Computed values

With LAK, we obtain for Ga₄SnS₇ (space group Pc) an energy of formation of -0.83 eV per atom.
With vdW-DF3-opt2, we obtain for ThMn12-type titanium dodecaberyllide a net moment of 0.00 μB per atom.
With r2SCAN, we obtain for sphene (calcium titanosilicate) (space group C2/c) a cohesive energy of 6.51 eV per atom.
In the lab, CeB4 (P4/mbm) shows a volume of 10.62 Å³/atom (diffraction). With vdW-DF-cx, we obtain for cerium tetraboride (space group P4/mbm) a volume of 10.4 Å³ per atom.
Calculations on Fe₄O₅ (space group Cmcm) with BEEF-vdW (remark: in its own antiferromagnetic order) yield a net moment of 0.00 μB per atom.
With AM05, we obtain for kagome Fe3Sn2 (space group R-3m) an energy of formation of -0.01 eV per atom.
When Cu3Sn (Cmcm) is measured, a = 5.519, b = 47.768, c = 4.332 Å (293 K, diffraction, on the paper's own axes). With revPBE+D3, we obtain for ε-Cu3Sn (space group Cmcm) a lattice constant a of 5.401 Å, a lattice constant b of 46.971 Å and a lattice constant c of 4.251 Å.
In experiments on CdGa2S4 (I-4), the volume is 22.37 Å³/atom (diffraction). Calculations on defect chalcopyrite cadmium gallium sulfide (space group I-4) with r2SCAN+D3 yield a volume of 22.4 Å³ per atom.
With revTPSS, we obtain for triclinic cupric tungstate an elastic constant C33 of 182 GPa, an elastic constant C44 of 71.1 GPa and an elastic constant C66 of 71.7 GPa.
Calculations on wakefieldite (yttrium vanadate) with BEEF-vdW yield an energy of formation of -3.08 eV per atom.
Measurements on MgF2 (P42/mnm) find a C33 of 201 GPa (single crystal), a C44 of 55.2 GPa (single crystal, 298 K, ultrasonic pulse) and a C66 of 97.8 GPa (single crystal, 298 K, ultrasonic pulse). Calculations on sellaite (magnesium difluoride) with SCAN yield an elastic constant C33 of 217 GPa, an elastic constant C44 of 58.9 GPa and an elastic constant C66 of 106 GPa.
Calculations on KNb3O8 (space group Cmcm) with vdW-DF-cx yield an energy of formation of -2.71 eV per atom.
Experiment gives RbF (Fm-3m) a band gap of 10.3 eV (NaCl structure). With HSE06+D3, we obtain for B1 rubidium fluoride a computed band gap of 7.77 eV.
Measurements on HgSe (F-43m) find a bulk modulus of 50 GPa (zincblende). With MS2, we obtain for tiemannite (mercury(II) selenide) a bulk modulus of 50 GPa.
In the lab, TiTe2 (P-3m1) shows a = 3.777, c = 6.498 Å (diffraction structure refinement). Calculations on 1T-TiTe2 (space group P-3m1) with HSE06 yield a lattice constant a of 3.782 Å and a lattice constant c of 7.065 Å.
Measurements on Ba2YInSe5 (Cmc21) find a = 4.252, b = 18.74, c = 13.271 Å (153 K, diffraction, on the paper's own axes). Calculations on Ba₂YInSe₅ (space group Cmc2₁) with r2SCAN0 yield a lattice constant a of 4.276 Å, a lattice constant b of 18.977 Å and a lattice constant c of 13.417 Å.
With LAK, we obtain for A15 V3Ga (space group Pm-3n) a volume of 14.8 Å³ per atom.
Calculations on calcite-type FeBO3 (space group R-3c) with B3LYP yield a computed least direct gap of 3.52 eV.
Calculations on Cs₂In₂(Te₄O₁₀)(TeO₃)₂ (space group P-1) with PBE yield a lattice constant a of 5.888 Å, a lattice constant b of 8.045 Å, a lattice constant c of 11.433 Å, a cell angle α of 78.85 degrees, a cell angle β of 89.67 degrees and a cell angle γ of 71.50 degrees.
When FeSe2 (Pnnm) is measured, a = 4.789, b = 5.777, c = 3.579 Å (148 K, diffraction, on the paper's own axes). With PBE+D3, we obtain for marcasite-type FeSe2 (space group Pnnm) a lattice constant a of 4.745 Å, a lattice constant b of 5.718 Å and a lattice constant c of 3.559 Å.
With PBE0, we obtain for orthorhombic PdSe2 (space group Pbca) (remark: the highest of several in any direction) a LO phonon at Γ of 267 cm⁻¹.
In the lab, Ca2CuO3 (Immm) shows an ordered moment of 0.09 μB (quasi one-dimensional corner-sharing Cu-O chain structure, single crystal, for Cu, zero-field muon spin relaxation). Calculations on Ca2CuO3 (space group Immm) with r2SCAN0 yield a spin moment of Cu of 0.70 μB.
With r2SCAN0, we obtain for filled skutterudite CaFe₄Sb₁₂ (remark: in its own antiferromagnetic order) a net moment of 0.00 μB per atom.
In the lab, CdP2 (tetragonal) shows an electronic permittivity of 8.1 (single crystal, in the basal plane, 300 K, infrared reflectivity oscillator fit). With PBE, we obtain for beta-CdP2 (space group P43212) an electronic permittivity of 9.91.